C5H5ClN4 (Cmce): calculated and measured properties

Volume
- calculated, r²SCAN+rVV10: 10.95 Å³/atom
- lab: 11.48 Å³/atom (298 K, diffraction)